Compound	Space group	System	Functional	Remark	Ionization energy [eV]	observed
TiMo2S5Se	-	two-dimensional (2D) nanosheet	rMS-RPBEl	doubtful	5.89	-
Ge2SnF8	-	neutral Sn-on-Ge antisite in a sheet, 33-atom cell	DFT-PBEsol	doubtful	6.85	-
SrGe2As2	-	neutral germanium vacancy defect in a sheet, 35-atom cell	hybrid DFT (HSE06)	doubtful	5.12	-
SrGaBi	#62	(0 1 0) face, 9.7 Å film	PBEsol+D3(BJ)	-	3.66	-
matlockite-type BaFI	#129	(1 0 0) face, 13.8 Å film	AM05	-	4.93	-
BaSn2Te3	#15	(0 0 1) face, 8.7 Å film	hybrid DFT (HSE06)	-	4.78	-
MgBeZn2O4	#121	(1 0 0) face, 4.4 Å film	hybrid DFT (HSE06)	-	6.40	-
PbSnO3	#12	(1 1 0) face, 12.7 Å film	vdW-DF2	-	5.83	-
beta-KBH4	-	(1 0 0) face, 9.3 Å film	LAK	-	6.88	-
In2Ga2SSe3	Pm	sheet, 1 layer	DFT (LDA)	doubtful	6.20	-
Hg2ZnO3	#36	(1 0 0) face, 10.5 Å film	DFT-PBEsol	-	5.25	-
Ba5SSe4	#71	(1 0 0) face, 6.9 Å film	DFT-PBEsol	-	3.54	-
Cs2MoOCl5	#107	(1 0 0) face, 3.6 Å film	hybrid DFT (HSE06)	-	6.60	-
MnBiS2Cl	#62	(0 1 0) face, 5.7 Å film	DFT (LDA)	not the ground state	4.65	-
Ge6SiC	Cm	(010) surface, 3.8 Å film	DFT-PBEsol	-	4.97	-
Rb2Au2SeTe	#38	(0 1 0) face, 3.5 Å film	DFT (LDA)	doubtful: the cells may differ in a second way, such as a distortion that only some of them made, so their differences needn't come from the stated change	3.93	-
SrHSBr	P63mc	(11-20) surface, 7.0 Å film	DFT (r2SCAN)	-	5.57	-
Sb6S2Se2Te5	#12	two-dimensional (2D) nanosheet, 2 layers	DFT (LDA)	-	5.22	-
Te2As2Se	-	two-dimensional (2D) nanosheet	HISS	-	5.42	-
Rb2TlBr3	#71	(0 0 1) face, 21.5 Å film	DFT (LDA)	-	5.12	-
Cu2ZnCl4	#121	(1 0 1) face, 9.5 Å film	SOGGA	-	5.46	-
Mg2Cd3Se2Te3	Imm2	(010) surface, 8.9 Å film	r²SCAN+rVV10	-	5.84	-
In2Ga3P5	#119	(1 0 0) face, 4.0 Å film	HSEsol+SOC	-	5.79	-
BaNiO3	#186	(11-20) face, 11.2 Å film	HSE12	-	6.72	-
K2MgGeSe4	I-42m	(100) surface, 11.9 Å film	WC	-	5.66	-
Hf2ZrSiC4	#156	(11-20) face, 8.7 Å film	DFT (r2SCAN)	-	3.60	-
ZrS2	#166	two-dimensional (2D) nanosheet, 5 layers	HSE06+D3	-	7.06	ZrS2 (P-3m1): ionisation energy 6.9 eV (single crystal, (001) face, photoemission threshold)
α-GaBr2	#52	(0 0 1) face, 15.0 Å film	DFT-PBEsol	-	6.54	-
GaAlTe3	Cc	(010) surface, 18.9 Å film	DFT (LDA)	-	5.17	-
double perovskite Sc2MnNiO6	-	(0 1 0) face, 8.0 Å film	hybrid DFT (HSE06)	not the ground state	6.88	-
K2BaCd2Te4	C2/m	(010) surface, 6.9 Å film	DFT-PBEsol	-	3.29	-
CdO	-	(110) surface slab, about 11 Å thick, with Mg for the outermost Cd	DFT (r2SCAN)	-	5.09	-